Calculated properties

compound, symmetry, case, observed, theory, remark, result
MoSTe, P-3m1, "neutral vacant S site, under +3% of biaxial strain in the (0001) plane (on the ordered crystal's own axes), 24-atom cell", -, rev-vdW-DF2, -, mean outward displacement of first-shell atoms from the defect site 0.009 Å; largest atomic shift in the host crystal 0.122 Å
pyrite-type iridium oxide(110), -, 6.9 Å film, -, PBE, -, density of electronic states g(E) within roughly 0.2 eV on either side of the Fermi level 0.603 states/eV per atom
hcp aluminum, -, -, -, PBEsol, doubtful, density of electronic states g(E) within roughly 0.4 eV on either side of the Fermi level 0.390 states/eV per atom
chalcopyrite magnesium silicon phosphide, -, -, -, LDA, -, heat of formation -0.41 eV/atom
lithium indium oxide(001), I41/amd, 4.8 Å film, -, PBE+D3(BJ), doubtful: it includes the strain energy of another functional's geometry, specific surface energy 1.05 J/m2
β-ditantalum nitride, -, "Sb on the Ta site, 5.56% Sb", -, PBE, -, lattice parameter along the a axis 5.364 Å; c lattice constant 4.964 Å; mean dopant-site bond length (CN = 3) 2.439 Å; change in average atomic volume 1.672 %
CaAs2O6, P-31m, "Sn on the As site, 1 in 6", -, PBE, -, net spin magnetisation per cell 0.999 Bohr magnetons; largest local magnetic moment (spin contribution) 0.070 Bohr magnetons
HfV2H4, I41/a, -, -, PET-MAD-S 1.6 (machine-learned potential), -, volume 7.9 Å³ per atom
Hg8S3Se3Te2, P3m1, "neutral vacant Hg site (site 8 of 8), 48-atom cell, from the pure elements", -, PET-MAD-S 1.6 (machine-learned potential), -, defect formation energy 1.75 eV
ZrMoTeO8, P3m1, "sheet, 1 layer", -, HSE06@PBE, -, calculated bandgap 5.25 eV
cuprite copper(I) oxide(111), -, 9.8 Å film, "ionisation energy = 5.78 eV ((111) face, 90 K, 6 eV laser photoemission)", HSE03, -, VBM depth below vacuum 5.54 eV
K5Cl3Br2(100), C2/m, 19.9 Å film, -, HSE06@PBE, -, VBM depth below vacuum 7.31 eV
chalcopyrite cadmium tin arsenide(110), I-42d, 8.7 Å film, -, r²SCAN, -, average nearest-neighbor distance 2.603 Å; vertical distance between the film's topmost and bottommost nuclei 7.361 Å; smallest interatomic separation 2.527 Å
InGaS2, P3m1, "sheet, 3 layers", -, PBE+D3(BJ), -, calculated minimum direct band gap 1.341 eV
TiSn3O8, P3m1, -, -, r²SCAN, doubtful, direction-averaged hole mass m_h (harmonic mean) 4.212 mₑ
GeSi3, P3m1, -, -, PBEsol, -, elastic stiffness coefficient c44 45.91 GPa; VRH Poisson's ratio 0.226; longitudinal wave speed c_L in a polycrystal 7.249 km s⁻¹; transverse elastic wave velocity in the polycrystal 4.312 km s⁻¹; elastic Debye temperature θ_D 518.5 K
Sc6GaTe2, P-62m, -, -, SCAN, -, calculated bandgap 0.00 eV
Ru3Co4, C2/m, "(100) surface, 12.4 Å film", -, r²SCAN, -, density of electronic states g(E) within roughly 0.2 eV on either side of the Fermi level 1.546 states/eV per atom
KF, Fm-3m, "(001) surface, 16.0 Å film", "bulk KF (rocksalt, Fm-3m): band gap = 10.7 eV", HSE06, -, calculated minimum direct band gap 6.727 eV
Y2TaNbO8, C2, "Zr substituting for Y (site 2 of 2), 1 in 4", -, r²SCAN, -, energy of substitution 1.88 eV
alpha-tin monoselenide, -, "2D sheet, 2 layers", -, rev-vdW-DF2, doubtful, cleavage energy E_cl 0.48 J/m2
Cd2HgF6(100), Immm, 7.7 Å film, -, PBE+D3, -, VBM depth below vacuum 6.96 eV
B2 WMo(110), -, 8.9 Å film, -, PBEsol, "doubtful: the k-mesh, or the interpolation on it, may be too coarse", density of electronic states g(E) within roughly 0.2 eV on either side of the Fermi level 0.861 states/eV per atom
MnCoNi6, P4/mmm, "neutral N in an interstitial position, 32-atom cell, from the pure elements", -, PBEsol, -, defect formation energy 0.32 eV